Calculated properties

Mg2ScNbO6 (R3, rhombohedral) by DFT (PBEsol) → mean atomic volume 11 A^3/atom
BaCa2Bi2 (P-3m1) by DFT (PBEsol) → mean atomic volume 39 A^3/atom
BaSc2AgZn (I4mm, tetragonal) by DFT (PBEsol) → mean atomic volume 26 A^3/atom
Ni2Al3In (Pn-3m) by DFT (PBEsol) → mean atomic volume 16 A^3/atom
ordered Mg0.2Zn0.4Cd0.4Te (P1, triclinic) by r2SCAN meta-GGA → mean atomic volume 32 A^3/atom
MoPtAl2 (P4/mmm, tetragonal), -2% biaxial strain in the (001) plane by rev-vdW-DF2 → mean atomic volume 15 A^3/atom
zinc-blende mercury selenide (F-43m, cubic), -1% biaxial strain in the (111) plane by WC → mean atomic volume 29 A^3/atom [lab value: unstrained HgSe (F-43m): volume 28.15 Å³/atom (diffraction)]
InTi5 (P-6m2, hexagonal), at 10 GPa by OFR2 → mean atomic volume 17 A^3/atom
TiTaW4 (Cmmm) by PET-OMAD-S (machine-learned potential) → mean atomic volume 16 A^3/atom
Nb4InSiC2 (P-6m2) by r2SCAN meta-GGA → mean atomic volume 15 A^3/atom
Cd2Zn5O7 (R3m) by r2SCAN+rVV10 → mean atomic volume 13 A^3/atom
Ca2NH (calcium nitride hydride) (P-3m1, trigonal) by vdW-DF2 → mean atomic volume 17 A^3/atom [lab value: Ca2NH (Fd-3m): volume 16.28 Å³/atom (293 K, diffraction)]
AgCuO2 (Pmmm) by r2SCAN meta-GGA → mean atomic volume 13 A^3/atom [lab value: AgCuO2 (R-3m): volume 12.39 Å³/atom (diffraction)]
Mo2ReSSe5 (Cm, monoclinic), -0.8% biaxial strain in the (001) plane by HSE06+D3(BJ) → mean atomic volume 18 A^3/atom
LiGaSSe (I2_12_12_1, orthorhombic), -1% biaxial strain in the (010) plane by HSE06 hybrid DFT → mean atomic volume 21 A^3/atom
Ru2CuAl (P4/mmm, tetragonal) by PET-OMAD-S (machine-learned potential) → mean atomic volume 13 A^3/atom
AlBNP (Pmm2, orthorhombic), -2% biaxial strain in the (010) plane by r2SCAN meta-GGA → mean atomic volume 11 A^3/atom
ordered Sn0.25Si0.625Ge0.125 (Pm, monoclinic) by HSE06 hybrid DFT → mean atomic volume 24 A^3/atom
AgGeTaO5 (C2/c, monoclinic) by r2SCAN meta-GGA → mean atomic volume 13 A^3/atom
Ca2SF2 (P-3m1, trigonal) by AM05 → mean atomic volume 17 A^3/atom
HfS2 (hafnium disulfide) (R-3m, rhombohedral) by r2SCAN+D3(BJ)+SOC → mean atomic volume 23 A^3/atom
ordered Ba0.25Sr0.75O (Pm-3m, cubic) by DFT (PBEsol) → mean atomic volume 18 A^3/atom
Sr3Zn3BiAs2H3 (R3) by r2SCAN meta-GGA → mean atomic volume 20 A^3/atom
ordered Ga1.5Al0.5NSb (Pmm2, orthorhombic) by r2SCAN meta-GGA → mean atomic volume 19 A^3/atom
La3CoSn (Pm-3m, cubic) by HSE06 hybrid DFT → mean atomic volume 29 A^3/atom
ordered Sc1.5In0.5YN3 (P3m1, trigonal) by r2SCAN+SOC → mean atomic volume 13 A^3/atom
tetragonal PbTiO3 (P4mm) by PET-OMAD-S (machine-learned potential) → mean atomic volume 13 A^3/atom [lab value: volume 12.68 Å³/atom (298 K, diffraction)]
Au2MgZn (P4/mmm) by DFT (PBEsol) → mean atomic volume 16 A^3/atom
CoMo3 (Immm, orthorhombic), -0.5% uniaxial strain along [001] by r2SCAN+rVV10 → mean atomic volume 15 A^3/atom
Ta2Ru (P4/mmm, tetragonal) by DFT (PBEsol) → mean atomic volume 16 A^3/atom
KHCl2 (I4/mcm, tetragonal) by r2SCAN-L → mean atomic volume 23 A^3/atom
CsHS (P21/m) by PET-MAD-S 1.6+D3(BJ) (machine-learned potential) → mean atomic volume 29 A^3/atom